Calculated properties

MoN2 [P-6m2] was studied in r2SCAN, where its mean atomic volume equals 9.5 Å³/atom.
HfTiV4Mo2N4 [Pmm2] (1 + 1 superlattice) was studied in r2SCAN, where its mean atomic volume equals 11.6 Å³/atom.
ordered In$_{0.5}$Ga$_{0.5}$P [Cmmm, #65] (superlattice with a 1 + 1 repeat) was studied in MACE-MPA-0 (machine-learned potential), where its mean atomic volume equals 25.1 Å³/atom.
M'-GdTaO$_{4}$ was studied in MACE-MPA-0 (machine-learned potential), where its mean atomic volume equals 13.0 Å³/atom. In the lab, GdTaO4 (P2/c) shows a volume of 12.61 Å³/atom (diffraction).
Within PBEsol, NbNiPt [Pmmn, #59] (superlattice with a 2 + 2 repeat) is found to have a mean atomic volume of 14.2 Å³/atom.
NiPtAl$_{4}$ [Pmmn, #59] (superlattice with a 2 + 2 repeat) was studied in PBEsol, where its mean atomic volume equals 16.0 Å³/atom.
SrCaMgH$_{6}$ [P3m1, #156] (superlattice with a 1 + 1 repeat) was studied in PET-OMat-S (machine-learned potential), where its mean atomic volume equals 11.3 Å³/atom.
ordered Ta$_{1.5}$Nb$_{1.5}$Zn [R$\bar{3}$, #148] (superlattice with a 2 + 2 repeat) was studied in PBEsol, where its mean atomic volume equals 16.7 Å³/atom.
Within r2SCAN, Al₂TeSSe [Cc] is found to have a mean atomic volume of 28.8 Å³/atom.
ZrNi$_{2}$Ge$_{2}$ [I4/mmm, #139] was studied in PBEsol, where its mean atomic volume equals 14.5 Å³/atom.
Within SevenNet-l3i5 (machine-learned potential), TaNbPd [P4/mbm, #127] (superlattice with a 1 + 1 repeat) is found to have a mean atomic volume of 17.9 Å³/atom.
chalcopyrite MgSiP$_{2}$ [I$\bar{4}$2d, #122] was studied in PBEsol, where its mean atomic volume equals 20.7 Å³/atom. Experiment gives MgSiP2 (I-42d) a volume of 20.65 Å³/atom (diffraction).
Ta$_{2}$Ti$_{2}$WRu$_{3}$ [P4/mmm, #123] (superlattice with a 4 + 4 repeat) was studied in HSE06, where its mean atomic volume equals 15.3 Å³/atom.
Within OFR2, MgTaPtAu [P4/mmm, #123] (superlattice with a 2 + 2 repeat) is found to have a mean atomic volume of 16.3 Å³/atom.
Within HSE06, ordered ReAl$_{0.5}$Ga$_{0.5}$Si [P2$_{1}$/m, #11] (superlattice with a 2 + 2 repeat) is found to have a mean atomic volume of 13.4 Å³/atom.
CoAgPtNiAl4 [Pmmm] (1 + 1 superlattice) was studied in rVV10, where its mean atomic volume equals 13.8 Å³/atom.
Within TPSS, Li$_{2}$GeTe$_{3}$ [Imm2, #44] is found to have a mean atomic volume of 30.8 Å³/atom.
Within PBEsol, Co$_{8}$N [Fm$\bar{3}$m, #225] is found to have a mean atomic volume of 9.9 Å³/atom.
Within r2SCAN, Pt$_{2}$B [Pnnm, #58] is found to have a mean atomic volume of 13.1 Å³/atom.
Within r²SCAN+D3(BJ), NbSeS [R$\bar{3}$m, #166] (superlattice with a 2 + 2 repeat) is found to have a mean atomic volume of 21.0 Å³/atom.
ordered CaMgTa$_{0.5}$Nb$_{0.5}$N$_{3}$ [P1, #1] (superlattice with a 2 + 2 repeat) was studied in PBEsol, where its mean atomic volume equals 13.8 Å³/atom.
Au$_{3}$Sn [Imm2, #44] was studied in PET-MAD-S 1.6 (machine-learned potential), where its mean atomic volume equals 19.4 Å³/atom.
Within r²SCAN+D3(BJ), ordered Zr$_{0.5}$Ti$_{0.5}$S$_{2}$ [C2/m, #12] is found to have a mean atomic volume of 20.9 Å³/atom.
Within rigid-ion Morse (force field), MgSiO$_{3}$ post-perovskite [Cmcm, #63] is found to have a mean atomic volume of 8.7 Å³/atom. In the lab, MgSiO3 (Pbca) shows a volume of 10.40 Å³/atom (diffraction).